Calculated properties

Within PBEsol, orthorhombic perovskite BaTiO3 is found to have a mean clamped-ion dielectric constant of 6.133 and a n∞ (orientational average) of 2.477. When BaTiO3 (Amm2) is measured, the refractive index is 2.395 (orthorhombic, at 589 nm, least principal value). When BaTiO3 (tetragonal perovskite, P4mm) is measured, the electronic permittivity is 5.3 (single crystal, ellipsometry).